Computed values

When WIr (space group P4/mmm) is calculated with PBE, the volume is 15.2 Å³ per atom. As measured, WIr (Pmma) has a volume of 14.78 Å³/atom (diffraction).
When ordered Mg0.5Zn0.5S0.5Se0.5 (space group P3m1) (-0.8% uniaxial strain along [0001]) is calculated with PBEsol0, the theoretical band gap is 3.69 eV.
We ran PBE on pyrochlore lutetium titanate and found that its theoretical band gap is 2.64 eV.
When Cu2AsBr (space group R3m) is calculated with LDA, the density is 6.115 g/cm³, the mean distance to the nearest neighbour is 2.302 Å, the lattice constant a is 3.525 Å and the mean distance from the Cu site to its first shell of neighbours is 2.364 Å.
We ran LDA on GaSbCl (space group P-3m1) and found that its density of states within about 0.2 eV of the Fermi level is 0.336 states/eV per atom.
We ran r2SCAN0 on ZrHfSiO6 (space group P2) and found that its theoretical band gap is 7.24 eV.
When hexagonal perovskite rubidium nickel chloride (-1.5% biaxial strain in the (0001) plane) is calculated with r2SCAN (remark: doubtful), the hole mass (harmonic mean over directions) is 1.348 m_e.
We ran MACE-MPA-0 (machine-learned potential) on Ga4Al2NAs5 (space group P3m1) and found that its shear modulus (Hill average) is 27.39 GPa, its Young's modulus (Hill average) is 73.13 GPa, its elastic constant C11 is 108.6 GPa, its elastic constant C12 is 64.66 GPa, its elastic constant C13 is 46.05 GPa and its elastic constant C33 is 134.2 GPa.
We ran vdW-DF-C09 on TiMo2ReS8 (space group Imm2) and found that its density of states within about 0.4 eV of the Fermi level is 0.188 states/eV per atom.
When ScAgSe2 (space group R3m) (on the lattice of ScAgS2) is calculated with mBJ, the mean electron mass is 0.60 electron masses.
When Ca2HfZrO6 (space group Fm-3m) is calculated with SevenNet-0 (machine-learned potential), the volume is 14.1 Å³ per atom.
We ran PBEsol on Ta3Co8Al (space group R3m) and found that its density of states within about 0.4 eV of the Fermi level is 1.281 states/eV per atom, its spin polarisation near the Fermi level is -13.14 % and its largest spin moment on one atom is 0.329 μB.